Calculated properties

| Compound | Space group | Method | Result | observed |
|---|---|---|---|---|
| rock-salt RbBr | No. 225 | DFT-PBEsol | Poisson's ratio from the Hill-averaged bulk and shear moduli 0.286; polycrystalline longitudinal elastic wave velocity v<sub>l</sub> 2.602 km/s; polycrystalline shear wave velocity 1.423 km/s; Debye temperature Θ<sub>D</sub> from the average sound velocity 138.1 K | Poisson's ratio 0.298 (NaCl structure, polycrystal, 298 K, Voigt-Reuss-Hill average of single-crystal constants, from single-crystal elastic constants), longitudinal speed of sound 2.591 km/s (isotropic speed), transverse speed of sound 1.387 km/s (rock salt, single crystal, 295 K, Hill average of single-crystal constants, ultrasonic pulse), Debye temperature 131 K (calorimetric, limit T to 0 K) |
| brucite (MgH<sub>2</sub>O<sub>2</sub>) | - | PBE+D3(BJ) | lattice parameter a 3.153 Å; cell parameter along the c axis 4.584 Å; mass per unit volume 2.454 g/cc; average nearest-neighbor distance 1.191 Å; shortest O–X distance (X in the first shell) 0.965 Å; longest O bond length in the first coordination shell 0.965 Å | a = 3.147, c = 4.769 Å (brucite), density 2360 kg/m³ (brucite, 288 K) |